According to r²SCAN, the (100) surface of BaCaSb [P4/nmm] (9.9 Å film) has a density of states within about 0.2 eV of the Fermi level of 0.980 states/eV per atom.
According to GGA-PBEsol, CrPt3 [P63/mmc] has a volume of 14.4 Å³ per atom. In experiments on CrPt3 (Pm-3m), the volume is 14.52 Å³/atom (diffraction).
According to r²SCAN, a (100) slab of tetragonal Mg3Si2 [#96] (10.4 Å thick layer) has a theoretical band gap of 0.00 eV.
According to GGA-PBEsol, Ga_B in hexagonal V5BGe3 [#193] (1/4 substitution) has a density of states within about 0.4 eV of the Fermi level of 0.756 states/eV per atom.